Calculated properties

Within DFT (r2SCAN), 4H-SiC (P63mc) is found to have a bulk modulus of 230 GPa. As measured, it has a bulk modulus of 220 GPa (4H, 300 K, adiabatic, from measured elastic constants).

rhombohedral CoNi₃O₆ (R3, rhombohedral) was studied in DFT (r2SCAN), where its bulk modulus equals 235 GPa.

monoclinic BeZn₂MgS₄ (Pc, monoclinic) was studied in DFT (r2SCAN), where its bulk modulus equals 77 GPa.

Within r²SCAN+rVV10, monoclinic Ti₃Tl₄S₁₄ (C2/c, monoclinic) is found to have a bulk modulus of 27 GPa.

Within DFT (r2SCAN), orthorhombic Ni₂Co (Immm, orthorhombic) is found to have a bulk modulus of 223 GPa.

orthorhombic Ta₂YO₅N (Pnma, orthorhombic) was studied in DFT (r2SCAN), where its bulk modulus equals 192 GPa.

Within DFT (r2SCAN), orthorhombic H₃O₅LiS (Pna2₁, orthorhombic) is found to have a bulk modulus of 35 GPa.

Within DFT (r2SCAN), α-MoO₃ is found to have a bulk modulus of 42 GPa.

Within DFT (r2SCAN), cubic Cs₃Ge₈Si₁₅ (Pm3̄n, cubic) is found to have a bulk modulus of 66 GPa.

Within r²SCAN+U, franklinite (Fe₂ZnO₄) is found to have a bulk modulus of 184 GPa. When it is measured, the bulk modulus is 166 GPa (normal spinel, powder).

Within DFT (r2SCAN), rhombohedral MnCu₂N₂ (R3̄m, rhombohedral) is found to have a bulk modulus of 161 GPa.

monoclinic TaIO₅ (Pm, monoclinic) was studied in DFT (r2SCAN), where its bulk modulus equals 95 GPa.

Within DFT (r2SCAN), orthorhombic GaSbO₄ (P2₁2₁2, orthorhombic) is found to have a bulk modulus of 210 GPa.

Within DFT-PBEsol, tetragonal RuCoLi₂Sb₂ (P4̄m2, tetragonal) is found to have a bulk modulus of 57 GPa.

Within DFT-PBEsol, Rh2TlAs2 (I4/mmm) is found to have a bulk modulus of 65 GPa.

trigonal Th₂KTe₂Se (P3̄m1, trigonal) was studied in DFT-PBEsol, where its bulk modulus equals 45 GPa.